First-principles data

| Compound | Symmetry | System | lab value | Theory | Remark | Highest-frequency Γ mode without LO–TO splitting [cm^-1] |
|---|---|---|---|---|---|---|
| PbGeC2 | P-4m2, tetragonal | -2% axial strain in the [110] direction | - | PET-OMat-S (machine-learned potential) | without LO-TO splitting | 618 |
| ZrS2 | P-3m1, trigonal | - | highest zone-centre phonon = 335 cm⁻¹ (Raman at room temperature) | PET-MAD-S 1.6+D3(BJ) (machine-learned potential) | without LO-TO splitting | 324 |
| LiYF4 | R-3m, rhombohedral | - | LiYF4 (I41/a): highest zone-centre phonon = 447 cm⁻¹ (Raman) | GGA-PBE | without LO-TO splitting | 451 |
| TiSi | Cmmm, orthorhombic | biaxially strained by -1.5% in the (001) plane | - | PET-OMAD-S (machine-learned potential) | without LO-TO splitting | 370 |
| 4H-ZnS | - | - | ZnS (F-43m): highest zone-centre phonon = 278 cm⁻¹ (at 16 K, by Raman scattering) | GGA-PBE | without LO-TO splitting | 324 |
| cubic BaZrO3 | Pm-3m | +4.5% biaxial strain in the (001) plane | unstrained BaZrO3 (cubic perovskite, Pm-3m): highest zone-centre phonon = 520 cm⁻¹ (ceramic, IR spectroscopy) | rigid-ion Morse (force field) | without LO-TO splitting | 891 |
| InB7N8 | Cmm2, orthorhombic | - | - | PET-OMat-S+D3(BJ) (machine-learned potential) | without LO-TO splitting | 1547 |
| In3GaAs2Sb2 | P-4m2 | - | - | GGA-PBE | without LO-TO splitting | 206 |
| B1 TaC | - | biaxially strained by -2.4% in the (001) plane | - | r²SCAN | without LO-TO splitting | 618 |
| wurtzite CdTe | P63mc | - | CdTe (F-43m): highest zone-centre phonon = 141 cm⁻¹ (Raman scattering) | MACE-MPA-0 (machine-learned potential) | without LO-TO splitting | 131 |
| Ga3Al3PAs5 | P3m1 | - | - | r²SCAN | without LO-TO splitting | 440 |
| Mg3Sb2 | P-3m1, trigonal | - | - | LDA | without LO-TO splitting | 251 |
| Cs4PtPd | R-3m, rhombohedral | - | - | PET-OMat-S (machine-learned potential) | without LO-TO splitting | 56 |
| H2TaNbO6 | R-3, rhombohedral | - | - | r²SCAN | without LO-TO splitting | 1298 |
| ZnSiBi2 | P3m1, trigonal | - | - | PET-MAD-S 1.6 (machine-learned potential) | without LO-TO splitting | 332 |
| Hf4S7Se | R3m, rhombohedral | - | - | GGA-PBE | without LO-TO splitting | 320 |
| VInO3 | R3c, rhombohedral | - | - | CHGNet 0.3.0 (machine-learned potential) | without LO-TO splitting | 555 |
| In3GaNSb3 | Pmm2, orthorhombic | - | - | GGA-PBEsol | without LO-TO splitting | 326 |
| half-Heusler NbFeBi | F-43m, cubic | - | - | BLYP | without LO-TO splitting | 213 |
| LaSc | P4/mmm, tetragonal | +2% (001) biaxial strain, out-of-plane dimension fixed | - | PET-OMat-S (machine-learned potential) | without LO-TO splitting | 148 |
| cubic HfO2 | Fm-3m, cubic | - | HfO2 (P21/c): highest zone-centre phonon = 773 cm⁻¹ (Raman scattering) | GGA-PBEsol | doubtful; without LO-TO splitting | 587 |
| Li3Cd | Fm-3m, cubic | - | - | LDA | without LO-TO splitting | 398 |
| TiWRu2 | P4/mmm, tetragonal | - | - | MACE-MPA-0 (machine-learned potential) | without LO-TO splitting | 271 |
| Zr2Si3CGe4 | R3m, rhombohedral | - | - | PET-MAD-S 1.6 (machine-learned potential) | without LO-TO splitting | 741 |